First-principles data

AlIn3P4 in P-43m, neutral Al-on-In antisite, 32-atom cell, from the pure elements by PET-OMat-S (machine-learned potential) => E_f -0.73 eV
ordered Ga0.8Al0.2N(100) in I-4, 3.5 Å thin film by DFT-PBE => VBM depth below vacuum 5.13 eV
ordered In0.5Ga0.5Se in R3m, sheet, layer number N = 1 by revTPSS (remark: doubtful) => VBM depth below vacuum 5.92 eV
C7Hf6Zr in R-3m by DFT-PBE => a-axis lattice constant 3.293 Å, c-axis length 56.45 Å
Ge2SSe in Pmc21, sheet, 4 layers by HSE06@PBE (remark: doubtful) => VBM depth below vacuum 4.90 eV [lab value: Ge2SSe (alloy, Pnma): ionisation energy = 5.6 eV (XPS)]
Ge2SbAsTe5 in P3m1, neutral Te vacancy (next to 3 As), 36-atom cell by rev-vdW-DF2 => calculated E_LUMO − E_HOMO 0.000 eV
NiPd(001) in C2/m, 17.3 Å thin film by DFT (r2SCAN) => electron work function 4.68 eV
BSnTi2 in P6_3/mmc, neutral Ti self-interstitial (Ti(i)), 32-atom supercell, elemental reference states by PET-OMat-S (machine-learned potential) => E_f 4.24 eV
AsIn3P2(11-20) in P3m1, 4.2 Å thin film by DFT-PBEsol => calculated electronic band gap 1.64 eV
BInNP(11-20) in P3m1, 5.1 Å thin film by HSE03 => calculated electronic band gap 0.91 eV
rock-salt ClLi by DFT-PBE => Hill shear modulus 21.12 GPa, polycrystalline Young's modulus (Hill) 52.44 GPa, single-crystal elastic constant C11 55.63 GPa, single-crystal elastic constant C12 22.91 GPa, single-crystal elastic constant C44 25.05 GPa, Poisson's ratio (Voigt–Reuss–Hill average) 0.242 [lab value: shear modulus = 20.04 GPa (rock salt, 300 K, Hill average of single-crystal constants, ultrasonic pulse), Young's modulus = 47.97 GPa (NaCl structure, polycrystal, 298 K, Voigt-Reuss-Hill average of single-crystal constants, from single-crystal elastic constants), C11 = 49.27 GPa (B1, single crystal, 298 K, adiabatic), C12 = 22.8 GPa (single crystal, 300 K), C44 = 24.95 GPa (single crystal, 300 K), Poisson's ratio = 0.245 (298 K)]
ordered Bi2S1.5Se1.5 in Pm, sheet, 2-layer by PBE0@PBE (remark: doubtful) => electron affinity 3.87 eV
N3Sc2Y in I4/mmm by DFT (r2SCAN) => frequency of the lowest Γ-point optical mode (negative values denote imaginary frequencies) 85.57 cm-1
SiC in I-4m2, Bi substituting for Si, under +0.5% of biaxial strain in the (001) plane, 1 in 16 by DFT-PBE => a-axis lattice constant 3.112 Å, c-axis length 4.466 Å, mean dopant-site bond length (CN = 4) 2.172 Å, relative change in mean atomic volume 2.325 %
SSeSn in P2/m, sheet, 3-layer by optB88-vdW => calculated Eg (direct) 0.912 eV
rutile-type IrO2, neutral Ir vacancy (VIr), calculated in a cell of 24 atoms by DFT-PBE => mean radial displacement of the defect's first coordination shell (positive outward) 0.105 Å, largest displacement of a host atom 0.143 Å
AgPd2Sn2(11-20) in P3m1, 8.9 Å thin film by DFT-PBE (remark: doubtful) => density of states N(E) averaged over approximately EF ± 0.2 eV 0.361 states/eV per atom
CoFe4Pt5(110) in P4/mmm, 7.6 Å thin film by EAM (force field) => surface energy 2.65 J m-2
AuCuSn2 in R3 by DFT-PBEsol => ΔHf -0.14 eV atom⁻¹
rutile O2Sn, N on the O site (NO), sublattice concentration 1/32 by DFT-PBEsol => ΔE_sub 4.58 eV
scheelite-type YAsO4 in I41/a, Hf substituting for Y, 1 in 4 by DFT (r2SCAN) => a-axis lattice constant 4.989 Å, c-axis length 11.05 Å, mean dopant-site bond length (CN = 8) 2.229 Å, relative change in mean atomic volume -2.147 %
B11 ZrAg in P4/nmm, (100) surface, 5.2 Å film by DFT (LDA) => electron work function 3.86 eV
CN2NbW2 in P-6m2, Ta on the W site (TaW), biaxially strained by -2.4% in the ordered crystal's own (0001) plane, 1 out of 8 by DFT (LDA) => density of states N(E) averaged over approximately EF ± 0.4 eV 0.216 states/eV per atom
AsCdIZn(11-20) in R3m, 6.6 Å thin film by DFT-PBE => calculated Eg (direct) 1.680 eV